Compound  Symmetry  Case  Theory  Remark  Result  experiment
cubic perovskite LaNiO$_3$  -  -  GGA-PBEsol  -  volume 11 Å³/atom  LaNiO3 (R-3c): volume = 11.30 Å³/atom (diffraction)
Li$_2$Ti$_7$Nb$_6$O$_{30}$  P3  -1.5% uniaxial strain along [1-100]  HSE  -  theoretical band gap 4.0 eV  -
TaCr8  I4/mmm  +2.25% shear strain between [100] and [001]  r²SCAN  -  theoretical band gap 0.0 eV  -
Ni$_3$CuAl$_3$  R3m  -  EAM (force field)  doubtful: it relaxed to a cell whose proportions differ from the given one's by over 8%  shear modulus (Hill average) 30.29 GPa; Young's modulus (Hill average) 79.14 GPa; elastic constant C11 106.4 GPa; elastic constant C12 43.82 GPa; elastic constant C13 42.62 GPa; elastic constant C33 148.9 GPa  -
ordered In$_{0.5}$Al$_{0.5}$Te  R$\bar{3}$m  -  WC  -  density of states within about 0.2 eV of the Fermi level 0.198 states/eV per atom; mean Fermi velocity 6.900 10⁵ m/s  -
Ta2MoSi2C5  P3m1  P3m1 order with 43% unlike pairs  GGA-PBEsol  -  density of states within about 0.4 eV of the Fermi level 0.433 states/eV per atom  -
lead(IV) sulfide (PbS$_2$)  Pnma  -  r²SCAN  -  theoretical band gap 0.6 eV  -
NiAs-type scandium monotelluride  -  -1.5% biaxial strain in the (10-10) plane  vdW-DF3-opt1  doubtful  mean Fermi velocity 3.017 10⁵ m/s  -
WMnFeAl  F$\bar{4}$3m  -  GGA-PBEsol  -  lattice constant a 5.800 Å; density 10.95 g/cm³; mean distance to the nearest neighbour 2.512 Å  -
C11H20N2O3  P1  -  r2SCAN+D3(BJ)  -  theoretical band gap 5.2 eV  -
YScGaN$_3$  Imm2  -  LAK  -  hole mass (harmonic mean over directions) 0.533 m_e  -
MoAsP  Pca2$_1$  +2% biaxial strain in the (001) plane  PET-MAD-S 1.6 (machine-learned potential)  -  volume 17 Å³/atom  -
ScTiMn$_4$  F$\bar{4}$3m  spins up-up-down-down  WC  -  density of states within about 0.2 eV of the Fermi level 1.487 states/eV per atom; largest spin moment on one atom 0.010 μB  -
W$_2$MnPtNi$_2$  P4mm  -  r²SCAN  -  density of states within about 0.4 eV of the Fermi level 0.765 states/eV per atom; largest spin moment on one atom 3.415 μB  -
BaAuBiSe$_3$  P2$_1$/m  -  TM  doubtful: it includes the strain energy of another functional's geometry  formation energy -0.9 eV/atom  -
C6N4  P21/c  +0.8% biaxial strain in the (010) plane  PBEsol+D3(BJ)  -  theoretical band gap 2.1 eV  -